Task: estimate the r2SCAN meta-GGA result for monoclinic Cd6TeS3Se2 in Cm (+0.5% biaxial strain in the (001) plane).
Answer: lattice parameter along the a axis 15.96 Å, b-axis length 4.327 Å, c lattice constant 10.15 Å, ρ 5.196 g/cm3, mean nearest-neighbour (NN) spacing 2.603 Å and shortest S–X distance (X in the first shell) 2.554 Å

Task: estimate the r2SCAN meta-GGA result for L12 CuNi3 (at 4 GPa) (remark: doubtful).
Answer: net magnetic moment μ 0.4 μB/atom

Task: estimate the r2SCAN meta-GGA result for rhombohedral Pd3Au3Sn2 in R-3m (on the lattice of Co3Au3Sn2).
Answer: D(E) averaged from about 0.2 eV below to about 0.2 eV above E_F 0.323 states/eV per atom

Task: estimate the rev-vdW-DF2 result for orthorhombic Ge2SSe in Amm2.
Answer: ρ 4.922 g/cm3, mean nearest-neighbour (NN) spacing 2.457 Å, lattice parameter along the a axis 3.966 Å, b-axis length 3.949 Å, c lattice constant 11.04 Å and average distance from the Ge site to the atoms in its nearest-neighbour shell 2.686 Å

Q: What does DFT (PBEsol) give for SnGe2HfO8 in Cmm2?
A: The ρ is 7.281 g/cm3, the mean nearest-neighbour (NN) spacing is 1.930 Å, the lattice parameter along the a axis is 6.499 Å, the b-axis length is 6.538 Å, the c lattice constant is 6.124 Å and the mean bond length between the Hf site and its 6 nearest neighbours is 2.056 Å.

Q: What does r2SCAN meta-GGA give for tetragonal CuZn4O5 in I-4m2?
A: The mean atomic volume is 12 Å³/atom.

Q: What does rSCAN give for cubic AlB3As4 in P-43m (-3% biaxial strain in the (001) plane)?
A: The m_h* (harmonic average over directions) is 0.214 m_e.

In the lab, Ge (Fd-3m) at ambient pressure shows a volume of 22.64 Å³/atom (298 K, diffraction).
Task: estimate the DFT (PBE) result for Ge in Ia-3 (at 4 GPa).
Answer: mean atomic volume 21 Å³/atom